Calculated properties

PET-OMat-S (machine-learned potential) run on wurtzite indium arsenide finished: volume per atom = 30 Å^3/atom; vs experimental value: InAs (F-43m): volume 27.79 Å³/atom (diffraction)
r2SCAN run on orthorhombic CeRu₂CP [Cmcm], +2.25% biaxial strain in the (001) plane finished: volume per atom = 15 Å^3/atom
r2SCAN run on MgSc2Se2S2 [C2] finished: volume per atom = 28 Å^3/atom
PBEsol run on tetragonal Ti₂MnFeIr₂Al₂ [P-4m2] finished: volume per atom = 13 Å^3/atom
r2SCAN run on cubic rubidium manganese trichloride finished: volume per atom = 25 Å^3/atom
PBEsol run on BaCu2TiS4 [I222] finished: volume per atom = 22 Å^3/atom
MACE-MPA-0+D3(BJ) (machine-learned potential) run on monoclinic C₄H₅F₂NO₂ [P2₁/c], at 3 GPa finished: volume per atom = 9 Å^3/atom; vs experimental value: C4H5F2NO2 (P21/c) at ambient pressure: volume 9.49 Å³/atom (293 K, diffraction)
PBEsol run on tetragonal Hg₂GeTe₄ [I-4] finished: volume per atom = 32 Å^3/atom